DFT results

* AuAgRb<sub>2</sub>H<sub>6</sub>(100) surface (space group I4/mmm, #139), film thickness 5.8 Å: PBEsol E<sub>surf</sub> 0.2 J m-2
* Ti3InS6 (space group R-3), Al substituting for In, 1 in 4: r2SCAN cell length a 5.940 angstrom, lattice parameter c 19.26 angstrom, ⟨d<sub>NN</sub>⟩ (dopant site, 6-fold coordination) 2.506 angstrom, atomic volume change ΔΩ/Ω<sub>0</sub> -15.63 %
* MoW<sub>2</sub>Ta<sub>3</sub>(100) surface (space group P2/m, #10), film thickness 11.2 Å: HSE06 calculated band gap 0.0 eV
* Al<sub>2</sub>Ga<sub>4</sub>N<sub>5</sub>P (space group R3, #146), As<sub>N</sub> defect (site 3 of 3), 1-in-10 replacement: LDA (remark: doubtful: it includes the strain energy of another functional's geometry) ΔE<sub>sub</sub> 3.4 eV
* tetragonal calcium tungsten oxide, Sb<sub>W</sub> defect, with 25% antimony: mTASK net spin magnetic moment per cell 1 Bohr magnetons, largest on-site spin moment 0.258 Bohr magnetons
* cadmium indate (CdIn<sub>2</sub>O<sub>4</sub>) (space group I4<sub>1</sub>/amd, #141), Y<sub>Cd</sub> defect, 1-in-4 replacement: LDA calculated widest DOS gap near the Fermi level E<sub>F</sub> 1.013 eV, calculated energy separation between the highest filled and lowest empty states 0.000 eV
* Al<sub>4</sub>Cu<sub>4</sub>WTa<sub>3</sub> (space group Cm, #8): HISS density of states within about 0.4 eV of the Fermi energy 0.264 states/eV per atom
* Ti2MoC2Si (space group P3m1), neutral Mo-on-Ti antisite (site 3 of 4), 48-atom cell: GAM density of states within about 0.4 eV of the Fermi energy 0.423 states/eV per atom
* Cd2HgTe3, (010) film, about 14 Å thick ({110} on the underlying cubic axes), with Se for the outermost Te: r2SCAN VBM depth below vacuum 5.4 eV
* CuRbO<sub>2</sub>(100) surface (space group Cmcm, #63), film thickness 4.9 Å: HSE06 average nearest-neighbor distance ⟨d<sub>NN</sub>⟩ 2.022 angstrom, film thickness measured between the outermost atomic centers 2.948 angstrom, smallest interatomic separation 1.805 angstrom
* V<sub>2</sub>SeS (space group Pmc2<sub>1</sub>, #26): r2SCAN (remark: doubtful: two programs disagree under PBEsol) k (589 nm) 2.693
* Ga6Al2P4Sb3As (space group Cm): PBEsol excess enthalpy over a mechanical mixture of Pm Ga<sub>3</sub>AlP<sub>2</sub>Sb<sub>2</sub> and Pm Ga<sub>3</sub>AlP<sub>2</sub>As<sub>2</sub> 6.061 meV per atom
* Zn<sub>4</sub>B<sub>6</sub>O<sub>13</sub> (space group I-43m, #217): HSE06 cell length a 7.467 angstrom; vs expt.: a = 7.473 Å (160 K, diffraction)
* Ga<sub>2</sub>CuPd<sub>3</sub> (space group P4/mmm, #123), Pt<sub>Cu</sub> defect, 1-in-4 replacement: HSE06 density of states within about 0.4 eV of the Fermi energy 0.264 states/eV per atom
* Sc3ZrSb2 (space group P-4m2), neutral Sc-on-Zr antisite, 24-atom cell: PBEsol density of states within about 0.4 eV of the Fermi energy 0.846 states/eV per atom
* iron disilicide (FeSi<sub>2</sub>) (space group P4/mmm, #123): AM05 density of states within about 0.4 eV of the Fermi energy 0.419 states/eV per atom
* SnGa<sub>3</sub>Zn<sub>4</sub>La<sub>2</sub> (space group C222, #21): r2SCAN density of states within about 0.4 eV of the Fermi energy 0.262 states/eV per atom
* ScK<sub>3</sub>F<sub>6</sub> (space group C2/m, #12): PBEsol (remark: doubtful) direction-averaged hole mass m<sub>h</sub> (harmonic mean) 6.859 mₑ
* HfPd6Ag (space group P4/mmm): r²SCAN+SOC density of states within about 0.4 eV of the Fermi energy 0.738 states/eV per atom
* TiBrI<sub>2</sub> (space group Amm2, #38), Hf<sub>Ti</sub> defect, 1-in-8 replacement: rev-vdW-DF2 (remark: doubtful: this method may have relaxed the cell to another structure than the given one) density of states within about 0.4 eV of the Fermi energy 0.922 states/eV per atom
* Ni<sub>4</sub>Pt<sub>2</sub>Co(110) surface (space group C2/m, #12), film thickness 10.0 Å: HSE06 magnetization M 1.0 μB/atom
* In<sub>8</sub>P<sub>5</sub>As<sub>3</sub> (space group Cm, #8): MACE-MPA-0+D3(BJ) (machine-learned potential) shear modulus (VRH average) 25.47 GPa, E<sub>Hill</sub> 67.84 GPa, isotropic Poisson ratio (VRH) 0.332, empirically estimated Vickers hardness 3.846 GPa
* Na<sub>15</sub>RbCs<sub>2</sub>As<sub>6</sub> (space group P31m, #157): HSE06 median optical excitation energy 3.153 eV
* InPd<sub>3</sub> (space group Pm-3m, #221), Fe<sub>Pd</sub> defect, 1-in-24 replacement: PBEsol ΔE<sub>sub</sub> 0.5 eV
* chalcopyrite CuBSe<sub>2</sub>, Ru<sub>Cu</sub> defect, 1-in-8 replacement: PBEsol (remark: doubtful) net spin magnetic moment per cell 0.007 Bohr magnetons, largest on-site spin moment 0.003 Bohr magnetons
* Cd<sub>2</sub>NaCsSb<sub>2</sub> (space group P-3m1, #164): HSEsol density of states within about 0.4 eV of the Fermi energy 0.042 states/eV per atom
* RbCrSe2 (space group R-3m), (11-20) surface, 3.8 Å film: mBEEF workfunction 3.7 eV
* Mn<sub>2</sub>PbCl<sub>6</sub>(11-20) surface (space group P-31m, #162), film thickness 6.4 Å: HISS (remark: doubtful: the result may have an error that comes from the set-up or the analysis) largest on-site spin moment 4.564 Bohr magnetons
* Au<sub>2</sub>Pt<sub>7</sub> (space group P-31m, #162): EAM (force field) (remark: without LO-TO splitting) highest phonon wavenumber at q = 0 (without LO–TO splitting) 142 cm-1
* CuAcF<sub>6</sub> (space group R-3m, #166): PBEsol magnetization M 0.2 μB/atom
* WVTaSi<sub>6</sub>(010) surface (space group Fmm2, #42), film thickness 15.8 Å: SCAN+rVV10 (remark: doubtful: it includes the strain energy of another functional's geometry) E<sub>surf</sub> 2.5 J m-2
* double perovskite ZrLa<sub>2</sub>MgO<sub>6</sub>, Sc<sub>Zr</sub> defect, 1-in-4 replacement: PBEsol ΔE<sub>sub</sub> 2.4 eV